First-principles data

[DFT-HSE06] Sr₄SbAsBr₂ [I-4m2]: density = 4.188 g/cm³, mean distance to the nearest neighbour = 3.150 Å, lattice constant a = 6.418 Å, lattice constant c = 13.61 Å, mean distance from Sb to its 6 nearest neighbours = 3.235 Å, mean distance from As to its 6 nearest neighbours = 3.153 Å
[DFT-r2SCAN] Hf₃ZrIr₄Ni₄ [Cm]: density = 14.41 g/cm³, mean distance to the nearest neighbour = 2.593 Å, lattice constant a = 8.364 Å, lattice constant b = 9.997 Å, lattice constant c = 4.955 Å, β of the conventional cell = 115.0 °
[DFT-r2SCAN] pyrochlore scandium disilicate [Fd-3m]: density = 4.261 g/cm³, mean distance to the nearest neighbour = 1.845 Å, lattice constant a = 9.301 Å, mean distance from Sc to its 2 nearest neighbours = 2.014 Å; vs observed: density 4.28 g/cm³ (pyrochlore), a = 9.287 Å (powder, X-ray diffraction)
[DFT-HSE06] Hg₂AlGa₃Se₄Te₄ [C2]: density = 5.873 g/cm³, mean distance to the nearest neighbour = 2.526 Å, lattice constant a = 8.730 Å, lattice constant b = 11.32 Å, lattice constant c = 8.378 Å, β of the conventional cell = 91.08 °
[DFT-r2SCAN] AgCuIn2Te4 [I-42m]: density = 5.896 g/cm³, mean distance to the nearest neighbour = 2.667 Å, lattice constant a = 6.368 Å, lattice constant c = 12.66 Å, mean distance from Te to its 4 nearest neighbours = 2.756 Å
[DFT-HSE06] Al₂Ga₃N₃As₂ [C2]: density = 5.158 g/cm³, mean distance to the nearest neighbour = 2.043 Å, lattice constant a = 10.79 Å, lattice constant b = 4.907 Å, lattice constant c = 7.713 Å, β of the conventional cell = 134.2 °
[DFT-r2SCAN] AlB₄N₄P [Cm]: density = 3.331 g/cm³, mean distance to the nearest neighbour = 1.637 Å, lattice constant a = 14.53 Å, lattice constant b = 2.797 Å, lattice constant c = 4.003 Å, β of the conventional cell = 105.6 °
[DFT-HSE06] Li₆Sn₂SiF₁₈ [P3]: density = 3.576 g/cm³, mean distance to the nearest neighbour = 1.883 Å, lattice constant a = 8.626 Å, lattice constant c = 4.678 Å, mean distance from Sn to its 6 nearest neighbours = 1.967 Å, mean distance from Si to its 6 nearest neighbours = 1.696 Å